Q: What does r2SCAN meta-GGA give for HfO₄W(100) surface (space group P-1, triclinic) (10.0 Å thick film)?
A: The ionization energy is 3.51 eV.

Q: What does r2SCAN meta-GGA give for Pb3Si2GeC6 (space group P31m)?
A: The V/N is 14.4 Å³/atom.

Task: estimate the DFT (PBEsol) result for As₂Pd₂Sr(100) surface (space group I4/mmm, tetragonal) (4.4 Å thick film).
Answer: surface energy σ 0.81 J/m²

When InTe (Fm-3m) is measured, the volume is 29.22 Å³/atom (diffraction).
Q: What does PBE+D3(BJ) give for indium monotelluride (InTe) (space group R3m, rhombohedral)?
A: The V/N is 35.2 Å³/atom.

Q: What does MEAM (force field) give for Al₄Ni(110) surface (space group I4/m, tetragonal) (13.0 Å thick film)?
A: The surface energy σ is 1.26 J/m².

Task: estimate the PBE0@PBE result for the (11-20) surface of Ga3PAs2 (space group P3m1) (7.9 Å film).
Answer: electron affinity 3.48 eV

Task: estimate the PBE+D3(BJ) result for a sheet of Hf2P3I3 (space group Pm) (1 layer).
Answer: cleavage energy Ecl 0.55 J/m²

Q: What does r2SCAN meta-GGA give for HfMo₂S₅Se₃W (space group Pm, monoclinic) (remark: doubtful: it includes the strain energy of another functional's geometry)?
A: The formation energy per atom is -0.94 eV atom⁻¹.

Task: estimate the RPBE result for a (100) film of TiO2 (about 9 Å thick, with Te for the outermost O).
Answer: N(E) within ~0.2 eV of EF 0.406 states/eV per atom

Task: estimate the DFT (PBEsol) result for delta-titanium nitride (remark: doubtful: the k-mesh, or the interpolation on it, may be too coarse).
Answer: N(E) within ~0.4 eV of EF 0.412 states/eV per atom

Task: estimate the SevenNet-l3i5+D3(BJ) (machine-learned potential) result for MoS₂Se₂W (space group Cm, monoclinic).
Answer: formation energy per atom -0.81 eV atom⁻¹

Task: estimate the GFN1-xTB (tight binding) result for the neutral Va_Si defect in ordered Ge₀.₈Si₀.₂ (space group Imm2, orthorhombic) (30-atom supercell).
Answer: calculated gap between the highest occupied and lowest unoccupied levels 0.000 eV

Task: estimate the DFT-LDA result for a neutral O vacancy (site 4 of 6) in HfZr3O8 (space group Amm2) (24-atom cell, from the pure elements) (remark: doubtful: it includes the strain energy of another functional's geometry).
Answer: formation energy E_f 6.64 eV

Q: What does DFT (PBE) give for a (001) surface slab of Mo₅W₂ (slab thickness ca. 10 Å, Miller indices {411} referred to the underlying cubic lattice)?
A: The a-axis length is 4.474 angstrom, the lattice parameter b is 9.515 angstrom, the average nearest-neighbor distance is 2.632 angstrom and the thickness excluding van der Waals radii is 9.300 angstrom.

As measured, bulk In0.5Ga0.5P (alloy, F-43m) has a band gap of 1.9 eV (298 K, direct, random alloy (disordered Ga/In)).
Task: estimate the PBEsol+D3(BJ) result for ordered In₀.₅Ga₀.₅P(11-20) surface (space group P3m1, trigonal) (6.0 Å thick film).
Answer: calculated lowest direct bandgap 1.343 eV

Task: estimate the DFT (PBE) result for AlAs₃GaIn(11-20) surface (space group P3m1, trigonal) (8.3 Å thick film).
Answer: surface energy σ 0.52 J/m²